Formula; Symmetry; System; Functional; Remark; Result; experimental value
CuVOTe; P4/nmm; -; PBE+U; -; "density of states within about 0.2 eV of the Fermi level 0.266 states/eV per atom; spin polarisation near the Fermi level 57.21 %; largest spin moment on one atom 2.024 μB"; -
In2GaSb3; I-4m2; -; r2SCAN meta-GGA; -; formation energy -0.2 eV per atom; -
Cd2Zn6S6TeSe; Pm; +2% biaxial strain in the (100) plane; HSE06@PBE; -; computed band gap 1.5 eV; -
YSc2AlN4; Fmmm; -; WC; doubtful: it includes the strain energy of another functional's geometry; energy relative to the Pmm2 order 1.785 meV/atom; -
SrAl2Si2; P-3m1; -1% uniaxial strain along [0001]; DFT (PBEsol); -; "density of states within about 0.2 eV of the Fermi level 0.157 states/eV per atom; energy relative to the unstrained cell 0.637 meV/atom; uniaxial stress, positive in tension -0.930 GPa"; -
rhombohedral Pd₃Ni₄; R3̄m; spin-polarized, FM; DFT (PBE); -; magnetic moment 0.5 μB per atom; -
tetragonal YInGa₂N₄; I4̄; -; DFT (PBEsol); -; hole mass (harmonic mean over directions) 1.269 m_e; -
tetragonal InLiO; P4/mmm; -; RPBE; -; volume 15 Å³ per atom; -
orthorhombic YZnIn; Imma; uniaxial strain ∥ [010]: -3%; DFT (PBE); -; volume 22 Å³ per atom; -
wurtzite cadmium telluride; -; -; HSEsol; -; computed band gap 1.3 eV; CdTe (P63mc): band gap 1.47 eV (film, UV-Vis absorption)
tetragonal Mo₆PtAl; P4̄m2; uniaxial strain ∥ [100]: -1.5%; DFT (PBEsol); -; "lattice constant c 9.943 Å; density 11.05 g/cm³; mean distance to the nearest neighbour 2.513 Å; shortest distance from Pt to its first shell of neighbours 2.736 Å; longest distance from Pt to its first shell of neighbours 2.790 Å; mean transverse strain 0.359 %"; -
rhombohedral AsBiSe₂Te; R3m; -; r2SCAN+D3(BJ); -; volume 28 Å³ per atom; -
GdCo9Ge2; I41/amd; -; PBE+U; -; largest spin moment on one atom 7.000 μB; -
tetragonal Mg₂SSe; P4̄m2; uniaxial strain ∥ [001]: -1.6%; DFT-LDA; -; "energy relative to the unstrained cell 0.468 meV/atom; uniaxial stress, positive in tension -0.372 GPa"; -
Th2Pd; I4/mcm; on the lattice of Th2Cu; r2SCAN meta-GGA; without LO-TO splitting; highest zone-center phonon 170 cm⁻¹; -
SnGeO₂; -; nanosheet, uniaxial ε = +1.2% along the shortest lattice translation; DFT (PBE); -; ionization energy 5.4 eV; -
monoclinic Cd₃ZnSe₄; Pm; -; r2SCAN meta-GGA; -; volume 27 Å³ per atom; -
tetragonal AuReO₄; I4₁/a; -; DFT (PBE); doubtful; computed band gap 1.6 eV; -
CoPt; Pm-3m; -; MEAM (force field); -; volume 13 Å³ per atom; CoPt (P4/mmm): volume 13.34 Å³/atom (diffraction)
trigonal TiSeS; P3̄m1; -; PBE+D3(BJ); -; volume 19 Å³ per atom; -
trigonal In₈Te₃Se₃S₂; P3m1; -; HSE06@PBE; -; computed smallest direct gap 0.599 eV; -
trigonal Y₂InN₃; P3̄m1; -; DFT (PBE); -; lowest optical phonon at the zone centre (negative if imaginary) 90.47 cm⁻¹; -
MoReTe4; Cm; -; rev-vdW-DF2; -; formation energy 0.0 eV per atom; -
tetragonal TiNbRu₄Al₂; P4/mmm; -; PET-OMat-S (machine-learned potential); -; lowest optical phonon at the zone centre (negative if imaginary) 143.7 cm⁻¹; -
orthorhombic Al₃AsSb₂; Imm2; -; DFT (PBE); -; formation energy -0.3 eV per atom; -
PbSi2C2Sn; P3m1; -; rSCAN; doubtful: it includes the strain energy of another functional's geometry; formation energy 0.5 eV per atom; -
rhombohedral Na₂Nb₂O₃Se₃; R3; -; r2SCAN+D3(BJ); -; hole mass (harmonic mean over directions) 0.656 m_e; -
orthorhombic Mg₂AsO₅; Pnnm; -; DFT-LDA; doubtful; density of states within about 0.4 eV of the Fermi level 0.482 states/eV per atom; -
monoclinic Ge₃SiO₈; C2; biaxially strained by +2% in the (001) plane, cell otherwise fixed; DFT (PBEsol); -; "hole mass (harmonic mean over directions) 2.828 m_e; energy relative to the unstrained cell 1.274 meV/atom; mean in-plane stress, positive in tension 0.922 GPa"; -
rhombohedral Au₂Bi₂PNCl₂; R3m; at 1.5 gigapascals; rVV10; -; change in volume -3.502 %; -
orthorhombic GeSiO₄; Fmmm; at 8 gigapascals; rigid-ion Morse (force field); -; volume 18 Å³ per atom; -
tetragonal calcium disilicide; I4/mmm; -; DFT (PBEsol); -; "resistivity times mean free path, ρλ (along c) 21.50 10⁻¹⁶ Ω m²; energy relative to the R-3m (form 1) structure 165.8 meV/atom"; -